Crystal & Space group & System & Method & Result & observed \\
\hline
SrTaSbO6 & P312 & - & DFT-HSE06 & mass per unit volume 6.144 g cm⁻³; nearest-neighbor distance averaged over all atoms 2.052 Å; unit-cell edge length a 5.324 Å; lattice parameter c 5.355 Å; mean Sb-site bond distance (CN = 6) 1.986 Å & - \\
Pb2CdSnTe4 & Imm2 & - & DFT-r2SCAN & mass per unit volume 7.345 g cm⁻³; nearest-neighbor distance averaged over all atoms 3.087 Å; unit-cell edge length a 6.417 Å; b lattice parameter 6.428 Å; lattice parameter c 25.34 Å & - \\
ZnAl2GeO6 & R3 & - & DFT-PBEsol & mass per unit volume 5.213 g cm⁻³; nearest-neighbor distance averaged over all atoms 1.881 Å; unit-cell edge length a 4.896 Å; lattice parameter c 13.25 Å; mean Al-site bond distance (CN = 6) 1.926 Å & - \\
CuInSn & R-3m & - & DFT-PBEsol & mass per unit volume 7.690 g cm⁻³; nearest-neighbor distance averaged over all atoms 2.659 Å; unit-cell edge length a 4.255 Å; lattice parameter c 24.55 Å; mean Cu-site bond distance (CN = 7) 2.690 Å & - \\
AlSBr & P2$_1$/m & - & r2SCAN+D3(BJ) & mass per unit volume 2.905 g cm⁻³; nearest-neighbor distance averaged over all atoms 2.254 Å; unit-cell edge length a 5.567 Å; b lattice parameter 3.682 Å; lattice parameter c 7.750 Å; cell angle beta (conventional cell) 91.14 deg & - \\
WMoRu5Ir & C2 & - & DFT-r2SCAN & mass per unit volume 14.42 g cm⁻³; nearest-neighbor distance averaged over all atoms 2.676 Å; unit-cell edge length a 10.26 Å; b lattice parameter 9.476 Å; lattice parameter c 6.984 Å; cell angle beta (conventional cell) 96.20 deg & - \\
RhCuAl$_4$ & C2/m & - & DFT-r2SCAN & mass per unit volume 5.414 g cm⁻³; nearest-neighbor distance averaged over all atoms 2.612 Å; unit-cell edge length a 8.570 Å; b lattice parameter 3.571 Å; lattice parameter c 5.852 Å; cell angle beta (conventional cell) 110.0 deg & - \\
Ga5AlN4As2 & Cm & - & DFT-r2SCAN & mass per unit volume 5.601 g cm⁻³; nearest-neighbor distance averaged over all atoms 2.032 Å; unit-cell edge length a 14.65 Å; b lattice parameter 3.433 Å; lattice parameter c 7.031 Å; cell angle beta (conventional cell) 102.9 deg & - \\
tetragonal BaNi$_2$As$_2$ & - & - & DFT-PBEsol & mass per unit volume 6.953 g cm⁻³; nearest-neighbor distance averaged over all atoms 2.541 Å; unit-cell edge length a 4.062 Å; lattice parameter c 11.71 Å; mean Ni-site bond distance (CN = 4) 2.331 Å & a = 4.112, c = 11.54 Å \\
BeCu$_2$PbS$_4$ & I-42m & - & DFT-r2SCAN & mass per unit volume 5.126 g cm⁻³; nearest-neighbor distance averaged over all atoms 2.225 Å; unit-cell edge length a 5.384 Å; lattice parameter c 10.54 Å; mean Pb-site bond distance (CN = 4) 2.613 Å & - \\
Ba$_2$LaNbO$_6$ & C2/m & - & DFT-PBEsol & mass per unit volume 6.332 g cm⁻³; nearest-neighbor distance averaged over all atoms 2.168 Å; unit-cell edge length a 10.43 Å; b lattice parameter 6.037 Å; lattice parameter c 6.130 Å; cell angle beta (conventional cell) 125.0 deg & - \\
SrCaNb$_2$O$_6$ & Pmn2$_1$ & - & DFT-r2SCAN & mass per unit volume 5.353 g cm⁻³; nearest-neighbor distance averaged over all atoms 2.123 Å; unit-cell edge length a 7.978 Å; b lattice parameter 5.670 Å; lattice parameter c 5.616 Å; mean Nb-site bond distance (CN = 6) 2.032 Å & - \\
Ge$_4$Sn$_2$STe$_5$ & P3m1 & - & DFT-PBEsol & mass per unit volume 6.244 g cm⁻³; nearest-neighbor distance averaged over all atoms 2.860 Å; unit-cell edge length a 4.189 Å; lattice parameter c 20.96 Å; mean Ge-site bond distance (CN = 6) 2.951 Å & - \\
osmium trioxide (OsO$_3$) & P6/mmm & - & DFT-r2SCAN & mass per unit volume 9.562 g cm⁻³; nearest-neighbor distance averaged over all atoms 1.960 Å; unit-cell edge length a 3.605 Å; lattice parameter c 3.676 Å; mean Os-site bond distance (CN = 8) 2.020 Å & - \\
Ga$_3$AlAs$_4$ & Cm & - & DFT-r2SCAN & mass per unit volume 4.875 g cm⁻³; nearest-neighbor distance averaged over all atoms 2.452 Å; unit-cell edge length a 14.89 Å; b lattice parameter 4.000 Å; lattice parameter c 6.923 Å; cell angle beta (conventional cell) 117.7 deg & - \\
half-Heusler ErNiSb & F-43m & +1% biaxial strain in the (110) plane & DFT-PBEsol & mass per unit volume 9.337 g cm⁻³; nearest-neighbor distance averaged over all atoms 2.704 Å; d$_{min}$(Er–first shell) 2.711 Å; largest Er–ligand distance in the first coordination shell 2.725 Å; relative change in the (110) interplanar spacing -0.746 % & - \\